DFT results

* Cd3SSe2 [P-3m1], (10-10) surface, 6.8 Å film: optB88-vdW VBM depth below vacuum 4.42 eV
* Ta2O5(010) slab [#59], thickness t = 13.1 Å: PET-OMAD-S (machine-learned potential) (remark: doubtful) surface energy 0.77 J/m²
* rock-salt SnC, Ga(Sn), 1-in-16 replacement: DFT-PBE cell length a 4.769 Å, doped-site bond distance d_avg, averaged over the 6 nearest neighbours 2.368 Å, relative variation of the volume per atom -1.308 %
* LiAgReI6 [#146]: DFT-r2SCAN (remark: doubtful: it includes the strain energy of another functional's geometry) formation energy per atom -0.57 eV atom⁻¹
* GaAl5P3Sb3 [#1], V(Al) (q = 0) (site 3 of 5), supercell size: 24 atoms, reference: pure elements: r²SCAN+rVV10 (remark: doubtful: it includes the strain energy of another functional's geometry) E_form 1.98 eV
* CsCl-type CsBr: HSE06@PBE computed band gap 5.74 eV; vs observed: band gap 7.3 eV
* α-Li2O(110) slab, thickness t = 14.7 Å: HSE06@PBE electron affinity χ 1.29 eV
* ordered Hf0.5Zr0.5O2 [#4]: DFT-PBE volume 11.9 Å³/atom
* Ni2Au [C2/m], (100) surface, 19.6 Å film: DFT (LDA) density of states within about 0.2 eV of the Fermi energy 1.635 states/eV per atom, spin polarization near the Fermi level -75.64 %, maximum local spin moment 0.666 Bohr magnetons
* D03 Fe3Al, In(Al), 1-in-8 replacement: DFT-PBEsol substitution energy E_sub 1.71 eV
* PtMo3Te4Se4 [#6]: rVV10 volumetric mass density 7.447 g/cm³, average nearest-neighbour interatomic distance 2.643 Å, cell length a 6.084 Å, b-axis lattice constant 3.487 Å, cell parameter along the c axis 13.76 Å, conventional unit-cell parameter β 91.30 deg
* Na3Bi [Fm-3m], (110) surface, 13.4 Å film: DFT-r2SCAN (remark: doubtful: it includes the strain energy of another functional's geometry) surface energy 0.42 J/m²
* TiHf2C2N [#107], Zr(Hf) (next to 2 C and 4 N), 1-in-10 replacement: DFT-PBEsol density of states within about 0.4 eV of the Fermi energy 0.237 states/eV per atom
* WN2 [#194]: SevenNet-0 (machine-learned potential) volume 9.7 Å³/atom; vs observed: WN2 (R-3m): volume 13.18 Å³/atom (diffraction)
* ordered ZnInSe1.5S0.5 [#123]: DFT-r2SCAN volumetric mass density 6.161 g/cm³, average nearest-neighbour interatomic distance 2.765 Å, cell length a 5.530 Å, cell parameter along the c axis 5.547 Å, average distance from In to its 6 nearest neighbors 2.768 Å, average distance from Zn to its 6 nearest neighbors 2.768 Å
* In2Ga3AlN6 [#156], Cd(Al), 1-in-4 replacement: PET-OMat-S (machine-learned potential) substitution energy E_sub 4.36 eV
* Li2CoTiO4 [#12]: DFT-PBE lowest ω_opt(Γ) (< 0 if imaginary) -73.61 cm⁻¹
* Al2GaP2As(010) slab [#44], thickness t = 17.6 Å: DFT-PBE surface energy 0.91 J/m²
* bronze-phase TiO2(001) slab, thickness t = 12.5 Å: r²SCAN+rVV10 computed direct gap E_g,dir 3.318 eV; vs observed: bulk TiO2 (anatase, I41/amd): smallest direct gap 3.5 eV
* alpha-cristobalite SiO2(001) slab [#92], thickness t = 8.9 Å: WC computed direct gap E_g,dir 4.006 eV; vs observed: bulk SiO2 (P42/mnm): optical gap 8.75 eV (single crystal, 290 K, optical absorption threshold)
* Na3ClI2 [#164]: WC computed direct gap E_g,dir 3.214 eV
* MnCoSi [#62]: DFT-PBEsol magnetic moment per atom 1.10 μB per atom
* KYS2 [#166]: AM05 volume 25.5 Å³/atom; vs observed: volume 25.54 Å³/atom (293 K, diffraction)
* BN [#187], 2D sheet, N = 2 layers: DFT-HSE06 (remark: doubtful) VBM depth below vacuum 6.61 eV
* Ge2Sn [P3m1], In substituting for Sn (site 2 of 2), 1 in 8: DFT-PBE cell length a 4.278 Å, cell parameter along the c axis 10.55 Å, doped-site bond distance d_avg, averaged over the 4 nearest neighbours 2.635 Å, relative variation of the volume per atom -0.178 %
* TaMoSe3S, 2D sheet: r²SCAN+rVV10 density of states within about 0.4 eV of the Fermi energy 0.422 states/eV per atom, mixing enthalpy ΔH_mix with respect to TaMoSe4 and TaMoS4 in the same 2D structure -10.79 meV per atom
* Ti2CN(010) slab [#12], thickness t = 7.5 Å: DFT-PBE work function Φ 3.24 eV
* α-TiPt(001) slab, thickness t = 9.6 Å: EAM (force field) surface energy 1.60 J/m²
* ZrPtGe2(010) slab [#31], thickness t = 12.5 Å: SCAN computed band gap 0.00 eV
* Al3NO3 [R-3m], C substituting for N, 1 in 4: DFT-PBEsol cell length a 5.641 Å, cell parameter along the c axis 14.17 Å, doped-site bond distance d_avg, averaged over the 4 nearest neighbours 1.964 Å, relative variation of the volume per atom 1.362 %
* ordered Ge0.25Sn0.75O2 [#10], V(Sn) (q = 0) (site 1 of 2), supercell size: 48 atoms, reference: pure elements: DFT (LDA) (remark: doubtful: it includes the strain energy of another functional's geometry) E_form 12.48 eV
* HfSeTe, I(Te) in a sheet, dopant: I, 25%: DFT-PBEsol computed E_LUMO − E_HOMO 0.000 eV